r2SCAN meta-GGA gives GaRuSc₂(111) in Fm3̄m, #225 a workfunction of 3.67 eV.
r²SCAN+U predicts that MgNi₂O₄ in I4₁/amd, #141 (element: O) has an O vacancy formation energy E_vac at the surface of 2.37 eV.
r2SCAN meta-GGA gives the (210) surface of Hg2Sb2O7 in Fd-3m (remark: may be polar) a specific surface energy of 1.51 J m-2.
r2SCAN meta-GGA gives CaRh₂Si₂(105) in I4/mmm, #139 a specific surface energy of 1.46 J m-2.
r2SCAN meta-GGA predicts that RuO2 in P42/mnm has an incompressibility of 264 GPa. When it is measured, the bulk modulus is 270 GPa.
r²SCAN+rVV10 predicts that I₃La₂O₃Sm in Cmme, #67 has an energy gain upon hole self-trapping of 0.17 eV and a self-trapped hole (STH) level above Ev of 0.97 eV.
r²SCAN+rVV10 gives AuCs₄Cu₃S₁₂Si₄ in C2, #5 a shear modulus of 7 GPa and an elastic modulus (E) of 17 GPa.
r2SCAN meta-GGA predicts that MoN₂Na(101̄5) in P6₃/mmc, #194 has a specific surface energy of 0.81 J m-2.
r2SCAN meta-GGA predicts that BaLu2Se4 in Pnma has a volume per atom of 28.0 A^3/atom. In experiments on it, the volume is 27.54 Å³/atom (293 K, diffraction).
DFT-LDA predicts that Cu₂Mg₃ in P4₁32, #213 has an incompressibility of 76 GPa.
r2SCAN meta-GGA gives PdRuSbTe₃(001) in P2₁, #4 (slab: large) a DFT-r2SCAN H₂O adsorption energy of -0.62 eV.
r2SCAN meta-GGA gives the (102) surface of PtCu in P4/mmm a workfunction of 5.15 eV.
HSEsol predicts that AgHgO₄V in C2/c, #15 has an enthalpy of formation of -1.36 eV per atom.
r2SCAN meta-GGA gives AgLa₆Sb₅ in I4/mmm, #139 a ρ of 6.53 g cm⁻³, a ΔE vs. competing phases of 85 meV per atom, a cohesive energy of 4.50 eV per atom and a DOS at EF of 0.42 per eV per atom.
r2SCAN meta-GGA gives AuHf₇O₁₆ in P1, #1 (remark: the magnetic order is undecided) a max. atomic moment of 0.37 μB, a saturation magnetization of 0.04 T and an energy advantage of parallel spin alignment over the best alternative arrangement of -0.7 meV per magnetic atom.
r2SCAN meta-GGA gives Cs₂O₁₂TiW₃ in R3m, #160 a net spin moment of 0.00 μ_B/atom.
r²SCAN+U+rVV10 predicts that CuN₂O₆ in Pbca, #61 (remark: the magnetic order is undecided) has a net spin moment of 0.00 μ_B/atom.
a learned potential, on a structure that the potential relaxed and DFT didn't gives LiHCO₃ in P1̄, #2 a volume after relaxation with a machine-learning interatomic potential instead of DFT of 9.63 A^3/atom, a MLIP formation energy (MLIP-relaxed structure, no DFT relaxation) of -1.716 eV per atom and an energy relative to competing phases from a machine-learning potential, on a geometry optimized with the potential but not with DFT of -2 meV per atom.
r²SCAN+rVV10 gives CaCl₃Rb in Pnma, #62 an enthalpy of formation of -2.64 eV per atom.
r2SCAN meta-GGA predicts that Be₃Mo in P6₃/mmc, #194 has a net spin moment of 0.00 μ_B/atom.
DFT (PBEsol) gives NiAs-type PtSn(213̄0) a specific surface energy of 1.19 J m-2.
r2SCAN meta-GGA gives P2O5 in Fdd2 a shear modulus of 25 GPa and an elastic modulus (E) of 63 GPa. In experiments on P2O5 (amorphous), the shear modulus is 12.1 GPa and the Young's modulus is 31.4 GPa.
r²SCAN+U gives BeO₄₈W₁₂Y₁₁ in P1, #1 an enthalpy of formation of -2.86 eV per atom.
r²SCAN+rVV10 predicts that OsP₄Ru(101) in P2/m, #10 has a specific surface energy of 2.28 J m-2.
r²SCAN+rVV10 gives rock salt SY in Fm3̄m, #225 a ρ of 4.81 g cm⁻³, a ΔE vs. competing phases of -35 meV per atom, a cohesive energy of 6.02 eV per atom and a DOS at EF of 0.44 per eV per atom. In experiments on it, the density is 4.95 g/cm³.
r2SCAN meta-GGA gives O₃SiV in C2/c, #15 an enthalpy of formation of -2.71 eV per atom.
r2SCAN meta-GGA predicts that Hf in Imm2, #44 has a ρ of 12.79 g cm⁻³, a ΔE vs. competing phases of 117 meV per atom, a cohesive energy of 6.24 eV per atom and a DOS at EF of 0.73 per eV per atom. Experiment gives Hf (P63/mmc) a density of 13.28 g/cm³ (298 K, from structural data). Experiment gives Hf (α, A3, P63/mmc) a cohesive energy of 148 kcal/mol (heat of sublimation at 298 K).
r2SCAN meta-GGA gives Ce₄N₃ in Pm3̄m, #221 (remark: the magnetic order is undecided) a net spin moment of 0.04 μ_B/atom.
r²SCAN+rVV10 gives Ag₃S₆Sb₂Sc in P3̄1c, #163 a net spin moment of 0.00 μ_B/atom.
r2SCAN meta-GGA gives BLaPt₄ in P6/mmm, #191 a net spin moment of 0.00 μ_B/atom.
r2SCAN meta-GGA predicts that Cu6PtO8 in C2/m has an incompressibility of 111 GPa.
HSE06 hybrid DFT gives KO₄Tc in Pbcn, #60 a calculated electronic band gap of 4.75 eV.